cubic perovskite LaAlO₃
functional: r²SCAN+rVV10
average volume per atom: 10.8 Å3/atom
observed: volume = 11.08 Å³/atom (diffraction)

Ba₂CaB₂N₄ (R3̄m)
functional: r²SCAN+rVV10
average volume per atom: 16.9 Å3/atom

KLa₂Au₄ (I4/mmm)
functional: DFT-PBEsol
average volume per atom: 26.3 Å3/atom

La₃BiO₆ (Ia3̄)
functional: DFT-HSE06
average volume per atom: 18.0 Å3/atom

Mn2ScSbO6 (C2/c)
functional: r²SCAN+U
average volume per atom: 12.4 Å3/atom

Bi₄Ti₃O₁₂ (I4̄3d)
functional: DFT-r2SCAN
average volume per atom: 16.5 Å3/atom
observed: Bi4Ti3O12 (Fmmm): volume = 12.97 Å³/atom (diffraction)

SrSc₂O₄ (Cmcm)
functional: DFT-HSE06
average volume per atom: 12.5 Å3/atom

LaPt4Hg (Cmmm)
functional: DFT-r2SCAN
average volume per atom: 19.7 Å3/atom